{"compound": "HfSnS4", "space_group": "P-4m2", "method": "PET-OMat-S (machine-learned potential)", "remark": "without LO-TO splitting", "highest optical phonon frequency at Γ [cm^-1]": 320}
{"compound": "Ag3C6LiNa2", "space_group": "R32", "method": "PBEsol", "remark": "without LO-TO splitting", "highest optical phonon frequency at Γ [cm^-1]": 1977}
{"compound": "C2GeSnZr2", "space_group": "I-4m2", "method": "PET-OMat-S (machine-learned potential)", "remark": "without LO-TO splitting", "highest optical phonon frequency at Γ [cm^-1]": 621}
{"compound": "ordered Ga0.8Al0.2As", "space_group": "I-4", "system": "+1.5% biaxial strain in the (001) plane", "method": "GFN1-xTB (tight binding)", "remark": "without LO-TO splitting", "highest optical phonon frequency at Γ [cm^-1]": 309}
{"compound": "Ag2Al3Ni", "space_group": "P3m1", "method": "MACE-MPA-0 (machine-learned potential)", "remark": "without LO-TO splitting", "highest optical phonon frequency at Γ [cm^-1]": 302}
{"compound": "C40 CrSi2", "space_group": "P6222", "expt.": "highest zone-centre phonon = 456 cm⁻¹ (single crystal, 295 K, circularly polarised Raman)", "method": "r2SCAN", "remark": "without LO-TO splitting", "highest optical phonon frequency at Γ [cm^-1]": 491}
{"compound": "C10H6N4O4", "space_group": "Fmmm", "system": "at 1.5 GPa", "method": "HSE06+D3(BJ)", "remark": "without LO-TO splitting", "highest optical phonon frequency at Γ [cm^-1]": 3249}
{"compound": "Cu3Ga5Ru", "space_group": "I-4m2", "method": "PET-OMat-S (machine-learned potential)", "remark": "without LO-TO splitting", "highest optical phonon frequency at Γ [cm^-1]": 259}
{"compound": "Br2Cs2I4Nb", "space_group": "I4/mmm", "method": "SevenNet-0 (machine-learned potential)", "remark": "without LO-TO splitting", "highest optical phonon frequency at Γ [cm^-1]": 223}
{"compound": "Ti3NbCo2", "space_group": "P4/mmm", "method": "r2SCAN", "remark": "without LO-TO splitting", "highest optical phonon frequency at Γ [cm^-1]": 323}
{"compound": "CdPb4STe6Zn2", "space_group": "Cm", "method": "PET-MAD-S 1.6 (machine-learned potential)", "remark": "without LO-TO splitting", "highest optical phonon frequency at Γ [cm^-1]": 239}
{"compound": "Ir2Nb", "space_group": "C2/m", "method": "MACE-MPA-0 (machine-learned potential)", "remark": "without LO-TO splitting", "highest optical phonon frequency at Γ [cm^-1]": 197}
{"compound": "Ge3Si", "space_group": "P21/m", "system": "-2% biaxial strain in the (001) plane", "method": "LDA", "remark": "without LO-TO splitting", "highest optical phonon frequency at Γ [cm^-1]": 494}
{"compound": "C28H20N2O4", "space_group": "C2/c", "method": "rVV10", "remark": "without LO-TO splitting", "highest optical phonon frequency at Γ [cm^-1]": 3185}
{"compound": "LiNOSi", "space_group": "Pmmn", "method": "PBEsol", "remark": "without LO-TO splitting", "highest optical phonon frequency at Γ [cm^-1]": 833}
{"compound": "CaO8P4Sr", "space_group": "Cm", "method": "MACE-MPA-0+D3(BJ) (machine-learned potential)", "remark": "without LO-TO splitting", "highest optical phonon frequency at Γ [cm^-1]": 928}